C2H7N7 (Pnma): calculated and measured properties

Volume
- experiment: 10.49 Å³/atom (273 K, diffraction)
- calculated, r2SCAN+rVV10: 9.55 Å³/atom